First-principles data

PBEsol run on Cu finished: second-order elastic constant C44 = 92.62 GPa [lab value: C44 = 75 GPa (from elastic measurements)]
PBEsol run on YNbO4 [#115] (remark: doubtful) finished: me* = 0.60 m0
PBE run on HfPbSi2N4O2 [#1] (remark: doubtful) finished: harmonic mean of the directional hole effective masses = 1.363 m0
PBEsol run on Al2PBr, sheet finished: me* = 0.28 m0
r²SCAN+D3(BJ) run on CdI2 [#137] finished: crystal density = 4.920 g/cm^3, unit cell dimension a = 4.400 angstrom, average Cd-site bond length (4 nearest neighbors) = 2.807 angstrom [lab value: CdI2 (phase not stated): density = 5.64 g/cm³]
PBE run on Zr3Co2Si7 [Cmmm] finished: unit cell dimension a = 3.957 angstrom, unit-cell edge length b = 23.52 angstrom, unit cell dimension c = 3.877 angstrom
r2SCAN run on TaIrCo2 [#123] finished: unit cell dimension a = 3.732 angstrom, unit cell dimension c = 3.698 angstrom, crystal density = 15.83 g/cm^3, mean nearest-neighbor separation = 2.627 angstrom
PET-OMat-S (machine-learned potential) run on TiWC [P3m1] finished: Hill shear modulus = 105.3 GPa, Young's modulus E in the Hill approximation = 273.1 GPa, second-order elastic constant C11 = 419.1 GPa, second-order elastic constant C12 = 122.9 GPa, second-order elastic constant C13 = 135.5 GPa, second-order elastic constant C33 = 390.6 GPa
HSE03 run on PtSe2, two-dimensional structure finished: calculated minimum direct band gap = 2.083 eV
rigid-ion Morse (force field) run on cuprite Cu2O, (001)-plane biaxial strain: -1.5% finished: V/N = 13.0 Å3/atom [lab value: unstrained Cu2O (Pn-3m): volume = 12.97 Å³/atom (diffraction)]
PBEsol run on ScInAlN3 [#44], -0.5% uniaxial strain parallel to [001] finished: first-shell Sc bond distance (max.) = 2.281 angstrom, average lateral strain = 0.119 %
HSE06 run on Ga2SeS, sheet, +1% uniaxial strain along a shortest lattice vector (remark: doubtful) finished: valence band maximum below the vacuum level = 6.44 eV
rSCAN run on Al4HfZrC5 [R3m], -1.2% biaxial strain in the (0001) plane finished: density of electronic states g(E) within roughly 0.4 eV on either side of the Fermi level = 0.139 states/eV per atom
GFN1-xTB (tight binding) run on MoSSe [P-6m2], +2% biaxial strain in the (0001) plane (remark: doubtful: it relaxed to a cell whose proportions differ from the given one's by over 8%) finished: V/N = 19.6 Å3/atom
Tersoff (force field) run on ordered Ge0.75Si0.25 [#156], -1.5% strain along [0001], no Poisson relaxation finished: lowest zone-centre optic mode frequency (negative when imaginary) = 117.3 cm^-1
PBE run on cubic KAlO2 finished: V/N = 16.4 Å3/atom [lab value: KAlO2 (Pbca): volume = 14.35 Å³/atom (diffraction)]